DFT results

Compound & Symmetry & System & Functional & Result & experiment \\
\hline
Al3PAs2 & No. 44 & -1.5% uniaxial strain along [010], other dimensions held & DFT (PBEsol) & wavenumber of the lowest-lying optical phonon at the Brillouin zone centre (negative if imaginary) 89.97 cm-1; average electronic part of the relative permittivity 9.072; n_∞ (orientational average) 3.012 & - \\
rock-salt yttrium arsenide & - & - & DFT (PBEsol) & cell volume per atom 23.9 Å3/atom & volume 24.21 Å³/atom (diffraction) \\
defect chalcopyrite CdGa2Se4 & I-4 & - & DFT (PBEsol) & E_form -0.59 eV atom⁻¹ & - \\
InGa2Sb2As & No. 119 & - & PET-OMAD-S (machine-learned potential) & cell volume per atom 28.4 Å3/atom & - \\